DFT results

NbS8W3 [P-6m2] by GFN1-xTB (tight binding) (remark: without LO-TO splitting) => top optical phonon 446 cm⁻¹
gallium monosulfide (GaS) [R-3m], -2% uniaxial strain along [1-100] by PET-MAD-S 1.6+D3(BJ) (machine-learned potential) (remark: without LO-TO splitting) => top optical phonon 367 cm⁻¹ [observed: GaS (3R rhombohedral R-3m): highest zone-centre phonon 362 cm⁻¹ (film, Raman)]
CoMnNi5Pd [Pmm2] by MACE-MPA-0 (machine-learned potential) (remark: without LO-TO splitting) => top optical phonon 241 cm⁻¹
GeSi2 [I-4m2], +0.5% biaxial strain in the (001) plane by Tersoff (force field) (remark: without LO-TO splitting) => top optical phonon 510 cm⁻¹